Calculated properties

With LAK, we obtain for Zr3AlN (space group #63) (-1.5% biaxial strain parallel to (001)) an electronic density of states near the Fermi level (within about 0.2 eV) of 0.477 states/eV per atom, an E_strain of 7.344 meV per atom and an average in-plane stress (tensile positive) of -4.508 GPa. Calculations on CuGaSiO4 (space group I212121) (at 3 GPa) with rSCAN yield a computed bandgap of 0.75 eV. With PBE+D3(BJ), we obtain for VTaSe4 (space group #187) (biaxially strained by +1.6% in the (0001) plane, cell otherwise fixed) a net magnetic moment μ of 0.15 μ_B/atom. With PW91, we obtain for WMoO6 (space group Cmmm) (remark: doubtful: it includes the strain energy of another functional's geometry) a ΔE_f of -2.04 eV per atom. Calculations on a sheet of HfTaSe4 (+1% uniaxial strain in its plane, at right angles to a shortest lattice vector) with PET-OMat-S (machine-learned potential) yield an E_strain of 0.867 meV per atom and a uniaxial stress (tension positive) of 0.707 N/m. With vdW-DF-cx, we obtain for In2NSb (space group #115) a ΔE_f of 0.19 eV per atom. Calculations on CaPbZrHfO6 (space group I-4) with HSE06@PBE yield a computed direct gap E_g,dir of 4.837 eV. Calculations on wurtzite CdSe (+2.4% biaxial strain parallel to (0001)) with DFT (PBE) yield a mean atomic volume of 30.7 Å3/atom. As measured, unstrained CdSe (P63mc) has a volume of 28.05 Å³/atom (diffraction). Calculations on InGaAl2Sb4 (space group #8) (under uniaxial strain of +0.5% in the [001] direction) with DFT (PBEsol) yield a distance from In to its farthest first-shell neighbor of 2.812 Å and an average transverse strain of -0.134 %. Calculations on zinc-blende ScN with DFT (PBE) (remark: without LO-TO splitting) yield a highest phonon wavenumber at q = 0 (without LO–TO splitting) of 483 cm⁻¹. In experiments on ScN (Fm-3m), the highest zone-centre phonon is 340.7 cm⁻¹ (film, spectroscopic ellipsometry). With HSE06@PBE, we obtain for an isolated sheet of HgZnI4 a computed bandgap of 1.89 eV. With DFT-LDA, we obtain for Si2CGe (space group #115) (+2% biaxial strain parallel to (001)) a mean atomic volume of 14.9 Å3/atom.